Calculated properties

HfS3 (Cmcm), holes; HSE06 + spin-orbit coupling; (S²σ/τ)_max at T = 300 K: 9.4 ×10¹⁰ W/(m K² s); (S²σ/τ)_max at T = 600 K: 29 ×10¹⁰ W/(m K² s); (S²σ/τ)_max at T = 900 K: 47 ×10¹⁰ W/(m K² s)
CaVSi₂O₇ (C2, no. 5); r2SCAN+U and HSE06 (remark: signs depend on the cell's orientation); piezoelectric strain tensor component d34: -11.7 pC/N; piezoelectric strain tensor component d36: 4.0 pC/N
Mn3AuN (Pm-3m); r2SCAN; upper limit of the phonon spectrum: 600 1/cm; phonon band centre: 254 1/cm; Debye temperature from the first moment of the phonon density of states: 487 K; widest phononic band gap: 137 1/cm; zero-point vibrational energy: 47.2 meV per atom; constant-volume specific heat (Cv, 298 K): 0.285 J/(g K)
beta-Zr₂N₂S, conduction-band electrons; HSE06 + spin-orbit coupling; absolute Seebeck coefficient S(T = 900 K) at doping level N = 1e+18 cm⁻³: -590 μV/K; absolute Seebeck coefficient S(T = 900 K) at doping level N = 1e+19 cm⁻³: -392 μV/K; absolute Seebeck coefficient S(T = 900 K) at doping level N = 1e+20 cm⁻³: -203 μV/K; absolute Seebeck coefficient S(T = 900 K) at doping level N = 1e+21 cm⁻³: -68 μV/K
Mg₃B₇O₁₃F boracite; r2SCAN (remark: signs depend on the cell's orientation); electronic term of the EO tensor element r33: 0.53 pm/V; electronic term of the EO tensor element r51: -0.18 pm/V; electronic term of the EO tensor element r22: 0.19 pm/V; electronic term of the EO tensor element r13: -0.18 pm/V
Ti2FePdSb2 (I-42d); r2SCAN (remark: without LO-TO splitting); ω_max(Γ): 270 1/cm
CoGeS (P2₁/c, no. 14); HSE06 + spin-orbit coupling; undoped Seebeck coefficient along the best-conducting direction at 300 K: 197 μV/K; undoped Seebeck coefficient along the best-conducting direction at 600 K: 99 μV/K; undoped Seebeck coefficient along the best-conducting direction at 900 K: 91 μV/K; undoped Seebeck coefficient along the second-best conducting direction at 300 K: 181 μV/K; undoped Seebeck coefficient along the second-best conducting direction at 600 K: 190 μV/K; undoped Seebeck coefficient along the second-best conducting direction at 900 K: 145 μV/K
Ge2SeS (Pmc21); r2SCAN and r2SCAN+rVV10; n (E ∥ a): 3.508; refractive index for polarisation parallel to the b-axis: 3.385; refractive index nc (E ∥ c): 3.421
OsSbTe (P21/c), electrons; HSE06 + spin-orbit coupling; (S²σ/τ)_max at T = 300 K: 8.4 ×10¹⁰ W/(m K² s); (S²σ/τ)_max at T = 600 K: 25 ×10¹⁰ W/(m K² s); (S²σ/τ)_max at T = 900 K: 37 ×10¹⁰ W/(m K² s)
L12 LaPb₃; r2SCAN; phonon energy at which the cumulative resistivity at 77 K reaches 50% of its total: 6.5 meV
Sb₂O₃ (Pccn, no. 56); r2SCAN; hull distance: 0.0 meV per atom; cohesion energy: 4.13 eV atom⁻¹; ρ: 5.66 g/cm3; spin-orbit-corrected formation energy per atom: -1.389 eV atom⁻¹; vs measured: density = 5.67 g/cm³ (orthorhombic (valentinite), 298 K), formation enthalpy = -692.45 kJ/mol, or -1.4353 eV/atom (valentinite (orthorhombic), 298 K); Sb2O3 (phase not stated): cohesive energy = 4.14 eV per atom (heats of formation)
β′-As₂Te₃; r2SCAN+rVV10 (remark: has imaginary modes; without LO-TO splitting); ω_max(Γ): 208 1/cm; vs measured: As2Te3 (alpha, monoclinic, C2/m): highest zone-centre phonon = 200 cm⁻¹ (powder, 300 K, Raman spectroscopy)